Calculated properties

compound  space group  system  experiment  theory  remark  result
2H-molybdenum disulfide  -  Mo-site Fe, biaxial ε_∥ = +0.75% on (0001), doping level 1/8  -  r2SCAN+rVV10  -  net μ_spin per cell 2 μB; largest single-site spin moment (m_max) 2.341 μB
TiGeO4  Cmmm  (010) facet, 12.9 Å slab  -  DFT-r2SCAN  doubtful: it includes the strain energy of another functional's geometry  surface energy 1.09 J m⁻²
L12 PtFe3  -  -  volume 12.97 Å³/atom (diffraction)  PET-OMat-S (machine-learned potential)  -  cell volume per atom 13.1 Å3/atom
altaite (lead telluride)  -  (110) facet, 4.6 Å slab  -  vdW-DF2  doubtful: it includes the strain energy of another functional's geometry  surface energy 0.19 J m⁻²
Fe2P-type Pt2Ge  P-62m  -  -  DFT-PBE  -  near-Fermi-level density of states (DOS, window half-width ≈ 0.2 eV) 0.200 states/eV per atom
NiTiSi4  R-3m  -  -  PET-OMat-S (machine-learned potential)  -  cell volume per atom 14.8 Å3/atom
nickel orthotitanate (Ni2TiO4)  Fd-3m  Ti-site Al, dopant: Al, 12.5%  -  DFT-PBEsol  doubtful  net μ_spin per cell 30.99 μB
ReTa3S4Te4  Pm  -  -  DFT-PBEsol  doubtful: it includes the strain energy of another functional's geometry  heat of formation -0.68 eV atom⁻¹
Ga2TeSe  P63mc  2D sheet, N = 2 layers  -  PBE+D3(BJ)  doubtful  ionisation energy 4.82 eV
lithium metasilicate (Li2SiO3)  Cmc21  (110) facet, 13.7 Å slab  -  HSE06@PBE  -  calculated band gap 6.22 eV
In2AlGaTe4  P3m1  -  -  PBE+D3(BJ)  -  mass density 5.358 g/cm³; mean nearest-neighbour (NN) spacing 2.701 Å; length of lattice vector a 4.190 Å; lattice parameter c 17.05 Å; average distance from Ga to its 4 nearest neighbors 2.658 Å; average distance from Al to its 4 nearest neighbors 2.650 Å
AlGa4As5  Cm  (11-20) facet, 4.0 Å slab  -  MS2  -  E_vac − E_CBM 3.65 eV